Simulation summary

We ran LDA on rhombohedral Pb3Ge2Te5 (R-3m) and found that its theoretical electronic band gap is 0.47 eV.
When AlB5P6 (Cm) is calculated with r2SCAN, the theoretical electronic band gap is 0.45 eV.
We ran HSE06 on rhombohedral TiMg2GeO6 (R3) and found that its theoretical electronic band gap is 5.09 eV.
We ran HSE06 on CdTe ([001] axis strained uniaxially by +1%) and found that its theoretical electronic band gap is 1.14 eV. As measured, unstrained CdTe (F-43m) has a band gap of 1.45 eV (298 K).
When hexagonal Li6CS (P-6m2) (-1.5% isotropic strain within the (0001) plane) is calculated with AM05, the theoretical electronic band gap is 0.00 eV.
When cubic GeSnO3 (Pm-3m) is calculated with PBE, the theoretical electronic band gap is 1.63 eV.
When Na2GeO3 (Cmc21) (-3% biaxial strain in the (001) plane) is calculated with HSE06@PBE, the theoretical electronic band gap is 5.01 eV.
We ran HSE06@PBE on beta-SnSe and found that its theoretical electronic band gap is 0.55 eV. Measurements on SnSe (orthorhombic GeS type, Pnma) find a band gap of 0.9 eV.
We ran PBE+D3 on rhombohedral Zn2KBO3Cl2 (R32) and found that its theoretical electronic band gap is 3.87 eV. Measurements on it find an optical gap of 6.42 eV (UV absorption edge).
We ran GW (G₀W₀@PBE) on Y2OTe2 (P-6m2) (-2% uniaxial strain along [0001]) and found that its theoretical electronic band gap is 1.32 eV.
We ran GLLB-SC on cubic Cu2O (Pn-3m) (under biaxial strain of +2.4% in the (110) plane, other dimensions fixed) and found that its theoretical electronic band gap is 0.85 eV. In experiments on unstrained Cu2O (Pn-3m), the band gap is 2.2 eV (direct).
When hexagonal TiSiC2 (P63mc) is calculated with PBE, the theoretical electronic band gap is 1.20 eV.
When cubic BiRbCs2F6 (Fm-3m) is calculated with HSE06@PBE, the theoretical electronic band gap is 6.12 eV.
When β-Si3N4 (initial structure: P63) is calculated with HSE06@PBE, the theoretical electronic band gap is 5.71 eV. Experimentally, Si3N4 (amorphous) has a band gap of 5.0 eV (stoichiometric).
We ran GW (G₀W₀@PBE) on tetragonal TiSrO3 (P4mm) and found that its theoretical electronic band gap is 3.39 eV. In the lab, TiSrO3 (perovskite, Pm-3m) shows a band gap of 3.3 eV.
We ran PBE on tetragonal Al8CoLu2 (P4/mmm) (+1.5% shear, axes [100] and [001]) and found that its theoretical electronic band gap is 0.00 eV.
When tetragonal AlCuGeSe4 (I-4) (under biaxial strain of +2% in the (100) plane, other dimensions fixed) is calculated with PBEsol, the theoretical electronic band gap is 0.85 eV. When unstrained AlCuGeSe4 (tetragonal) is measured, the band gap is 2.34 eV.
When trigonal Zn2SeTe (P3m1) (+1.5% shear, axes [1-100] and [0001]) is calculated with WC, the theoretical electronic band gap is 0.43 eV. As measured, unstrained ZnSe0.5Te0.5 (alloy, F-43m) has a band gap of 2.3 eV.
We ran revTPSS on trigonal MoTaHfC3 (P-3m1) and found that its theoretical electronic band gap is 0.00 eV.
When tetragonal Zn2SSe (P-4m2) is calculated with GW (G₀W₀@PBE), the theoretical electronic band gap is 2.29 eV.
When orthorhombic Zn4MgHf (Pmma) (+1.5% isotropic strain within the (001) plane) is calculated with vdW-DF-cx, the theoretical electronic band gap is 0.00 eV.
When h-BN (P63/mmc) (+0.8% uniaxial strain along [11-20]) is calculated with GW (G₀W₀@PBE), the theoretical electronic band gap is 5.04 eV. As measured, unstrained BN (hexagonal, P63/mmc) has a band gap of 6.4 eV (approximate).
We ran HSE06@PBE on monoclinic GaInN2 (Cm) ([001] axis strained uniaxially by -4.5%) and found that its theoretical electronic band gap is 1.52 eV. Experimentally, In0.5Ga0.5N (alloy, wurtzite, P63mc) has a band gap of 1.75 eV (film, 295 K, optical absorption).
We ran PBE on WMo5Cr2N8 (Cm) and found that its theoretical electronic band gap is 0.00 eV.